Ca7H12At2 (space group P-6) by r2SCAN → computed energy gap 3.3 eV
AlIr2Mg3Y3 (space group P-62m) by r2SCAN → spectral reflectance R(λ) at 450 nm 59 %, spectral reflectance R(λ) at 550 nm 58 %, spectral reflectance R(λ) at 633 nm 61 %, spectral reflectance R(λ) at 650 nm 62 %
AlPd2Zr2 (space group P4/mbm) by r2SCAN → ΔEf -0.7 eV atom⁻¹
Mn2NaRb3Br8 (space group P-3m1) by r2SCAN+U+rVV10 → ΔE_hull 60 meV/atom, volumetric mass density 3.50 g/cm^3
Ga3Fe5 (space group Cmmm) by r2SCAN → real part of the relative permittivity at 633 nm -6.1, imaginary part of the relative permittivity at 633 nm 18
NpMgSr2O6 (space group P21/c) by r2SCAN → magnetic moment per atom 0.0 Bohr magnetons per atom
hexagonal antiperovskite BiBa3N by r2SCAN+rVV10 → ab-plane hole mass 0.47 m0, c-axis hole effective mass 0.18 m0
Ga3ZnMg2 (space group Fmmm) by r2SCAN → imaginary part of the dielectric constant due to interband transitions at 3 eV 12, imaginary part of the dielectric constant due to interband transitions at 5 eV 3.0
SrMnSbO6 (space group P312) by r2SCAN+U → nearest-neighbour Mn–O distance 1.89 angstrom, nearest-neighbour Sb–O distance 1.98 angstrom, nearest-neighbour Sr–O distance 2.53 angstrom
Sr3MgGe2O8 (space group C2/c) by r2SCAN → bulk modulus 97 GPa
Ga2Te5 (space group I4/m) by r2SCAN+rVV10 → bulk modulus 24 GPa
NbCrO4 (space group C2/m) by HSE06 → computed minimum direct band gap 4.33 eV; vs measured: NbCrO4 (alloy, P42/mnm): band gap 2.39 eV (UV-vis diffuse reflectance)
BaMgGaSn2 (space group I-4m2) by r2SCAN → V/N 29 Å³ per atom
Zn4Ni3 (space group R-3m) by r2SCAN → density of states at the Fermi energy 0.54 per eV per atom
Tl5Sm3 (space group Cmcm) by r2SCAN (remark: 4f levels left out) → computed E_gap with SO coupling 0.00 eV
NbTaSn2S4 (space group P-6m2) by r2SCAN → volume-normalised absorption cross-section of a small spherical particle in water over 400–700 nm 18 μm²/μm³, volume-normalised absorption cross-section of a small spherical particle in water over 700–1350 nm 6.7 μm²/μm³